Computed values

According to PET-OMat-S (machine-learned potential), orthorhombic tungsten rhenium oxide (W2ReO9) in Cmmm, no. 65 has a bulk elastic modulus of 172 GPa.
At the PBE level, a 2D sheet of NiPS4 (remark: doubtful: it includes the strain energy of another functional's geometry) shows an E_form of -0.16 eV/atom.
At the PBEsol level, rhombohedral indium aluminum phosphide (In4AlP5) in R3m, no. 160 shows an electron effective mass m* of 0.08 m₀.
According to BLYP, orthorhombic lead hafnium titanium oxide (Pb3HfTi2O9) in Cmmm, no. 65 (remark: doubtful) has a harmonic mean of the directional hole effective masses of 1.695 m₀.
According to PBE, orthorhombic MnGe3S2Se2 in Imm2, no. 44 ((001) biaxial strain, ε = +1.5%) has a magnetization M of 0.62 μB/atom.
According to PET-OMat-S (machine-learned potential), CsCl-type RuSi in Pm-3m, no. 221 (shear strain of +1.2% between the [001] and [110] directions) has an elastic strain energy of 0.494 meV per atom and a shear stress of 1.044 GPa.
According to revPBE, a 2D sheet of molybdenum selenide (MoSe2) (in-plane εxx = εyy = +0.5%) has a calculated electronic band gap of 1.32 eV.
At the r2SCAN level, CoAg2Cu in P-6m2 (+1% biaxial strain in the (0001) plane, other dimensions held) shows a calculated electronic band gap of 0.00 eV.
According to PBE0@PBE, orthorhombic AgGaSeS in I2_12_12_1, no. 24 ((001) biaxial strain, ε = -3%) has a calculated direct band gap of 2.522 eV. Experimentally, AgGaSeS (alloy, I-42d) has a band gap of 2.33 eV (nanostructure, UV-vis absorption edge extrapolation).
According to PET-OMAD-S (machine-learned potential), GaAl2As2Bi in P3m1 has an elastic constant C44 of 24.61 GPa, a Voigt-Reuss-Hill Poisson ratio ν_VRH of 0.291, a polycrystalline longitudinal elastic wave velocity vl of 4.130 km s⁻¹, a transverse wave speed cT in a polycrystalline solid of 2.241 km s⁻¹ and a ΘD (elastic) of 252.6 K.
According to mBJ, trigonal gallium aluminum nitride (GaAl7N8) in P3m1, no. 156 has a calculated direct band gap of 4.378 eV.
At the PET-OMat-S (machine-learned potential) level, rhombohedral titanium chromium carbide (TiCrC2) in R-3m, no. 166 shows a bulk elastic modulus of 230 GPa.
At the PBEsol level, tetragonal barium aluminum zirconium oxide (BaAl2ZrO6) in P4/mmm, no. 123 shows an electron effective mass m* of 0.58 m₀.
According to r2SCAN, Zr2CIn MAX phase in P6_3/mmc, no. 194 has an average volume per atom of 18.4 Å^3/atom.
At the r2SCAN level, orthorhombic zirconium titanium tantalum silicide (ZrTiTa2Si2) in Amm2, no. 38 (under 3 GPa) shows an average volume per atom of 16.6 Å^3/atom.
According to HSEsol, marcasite-type RuAs2 in Pnnm (at 16 GPa) has a calculated direct band gap of 1.496 eV.